SiO2 (space group I-4m2)
functional: HSE06@PBE
calculated smallest direct gap: 7.464 eV
experiment: SiO2 (P42/mnm): optical gap = 8.75 eV (single crystal, 290 K, optical absorption threshold)

K2PbSnO3 (space group C2), +2% isotropic strain within the (001) plane
functional: HSE06@PBE
remark: doubtful: the step to a band edge, which was taken from another method's bands, may not hold here
calculated smallest direct gap: 1.940 eV

NaNO2 (space group Imm2)
functional: PBEsol+D3
formation energy from the elements: -1.13 eV per atom
experiment: formation enthalpy = -359 kJ/mol (298 K, tabulated standard enthalpy)

Fe2Co4InAl (space group R-3m)
functional: MACE-MPA-0 (machine-learned potential)
bulk modulus B0: 190 GPa

HgCdS2 (space group P3m1)
functional: rev-vdW-DF2
elastic constant C44: 11.41 GPa
Hill-averaged Poisson ratio: 0.382
longitudinal wave velocity of the polycrystalline aggregate: 3.501 km s⁻¹
transverse sound velocity vt of the polycrystalline aggregate: 1.528 km s⁻¹
θD from the mean sound velocity: 172.8 K

Ta2CoCu (space group Amm2)
functional: PET-OMat-S (machine-learned potential)
remark: doubtful: it relaxed to a cell whose proportions differ from the given one's by over 8%; without LO-TO splitting
highest Γ-point phonon frequency: 248 cm⁻¹

Ge2InTaO6 (space group P4/mmm)
functional: MACE-MPA-0 (machine-learned potential)
remark: without LO-TO splitting
highest Γ-point phonon frequency: 773 cm⁻¹

Mg2CdZn3Se6 (space group P3m1)
functional: WC
volume: 25.1 A^3/atom

Li2FeCrF7 (space group Imm2)
functional: PBE+U
formation energy from the elements: -2.93 eV per atom

TaTi3Si4 (space group Pmmm)
functional: PET-MAD-S 1.6 (machine-learned potential)
bulk modulus B0: 140 GPa

vacancy-ordered double perovskite Rb2TeCl6 (space group Fm-3m), -1.2% biaxial strain in the (001) plane
functional: PBE0@PBE
calculated smallest direct gap: 4.329 eV

TaNb5AsP5 (space group Cm), +2.25% isotropic strain within the (010) plane
functional: PBEsol
volume: 16.2 A^3/atom

Nb2InC MAX phase (space group P63/mmc), +1.5% biaxial strain in the (11-20) plane
functional: PBEsol
volume: 15.7 A^3/atom

Sr2ZrSnO6 (space group I4/m)
functional: PBEsol
me*: 0.51 mₑ

Rb2HgF4 (space group I4/mmm), 0.5 GPa
functional: HSE06@PBE
calculated smallest direct gap: 5.311 eV

ordered Sn0.25Si0.25Ge0.5 (space group P3m1)
functional: PBE
remark: doubtful: it includes the strain energy of another functional's geometry
formation energy from the elements: 0.12 eV per atom

Fe7Co5Ni2 (space group P2/m), +2% isotropic strain within the (001) plane
functional: EAM (force field)
volume: 11.6 A^3/atom

Ni4CuAl5 (space group P-6m2)
functional: LDA
DOS within ~0.2 eV of EF: 0.376 states/eV per atom

Zn2ZrTiO6 (space group R3)
functional: rigid-ion Morse (force field)
bulk modulus B0: 153 GPa

ReWMo2S8 (space group P-6m2)
functional: PBE
remark: doubtful: it includes the strain energy of another functional's geometry
formation energy from the elements: -0.76 eV per atom

Zn2SiO4 (space group I-42d), -3% biaxial strain in the (001) plane
functional: rigid-ion Morse (force field)
strain energy: 5.294 meV/atom
half-trace of the in-plane stress tensor (compression negative): -2.214 GPa

GeSi2O6 (space group C222)
functional: HSEsol
calculated smallest direct gap: 6.389 eV

InGe (space group F-43m)
functional: PBE
DOS within ~0.2 eV of EF: 0.716 states/eV per atom
mean magnitude of the group velocity on the Fermi surface: 6.518 10⁵ m/s
elastic constant C11: 34.97 GPa
elastic constant C12: 37.34 GPa
elastic constant C44: -0.01 GPa

ordered Mg0.75Zn0.25Te (space group Cmmm), +3% strain applied along the [001] axis
functional: PBEsol
strain energy: 4.889 meV/atom
longitudinal stress in uniaxial tension (+) or compression (−): 2.050 GPa

wurtzite ZnS, -1% isotropic strain within the (0001) plane
functional: PBE
minimum optical phonon frequency ω_min at the Γ point (imaginary modes negative): 68.70 cm⁻¹
mean electronic dielectric constant ε∞: 5.846
experiment: unstrained ZnS (phase not stated): electronic permittivity = 5.13 (square of refractive index)

Ni2GaPO6 (space group Cmcm)
functional: PBE+U
a: 7.905 Å
length of lattice vector b: 11.87 Å
lattice constant c: 5.303 Å

TiTaSi4 (space group F222), -2% isotropic strain within the (010) plane
functional: PBEsol
volume: 13.6 A^3/atom

PbCdSSe (space group P3m1)
functional: PBE
me*: 0.23 mₑ

ScGaAl2O6 (space group R3)
functional: MACE-MPA-0 (machine-learned potential)
volume: 9.8 A^3/atom

theta-Al2O3
functional: PW91
calculated Eg: 4.37 eV
experiment: band gap = 7.4 eV (θ)

PbRu2NbO6 (space group P4/mmm)
functional: MACE-MPA-0 (machine-learned potential)
formation energy from the elements: -0.96 eV per atom

NaCaLaI6 (space group P312)
functional: HSE06@PBE
remark: doubtful
calculated Eg: 6.08 eV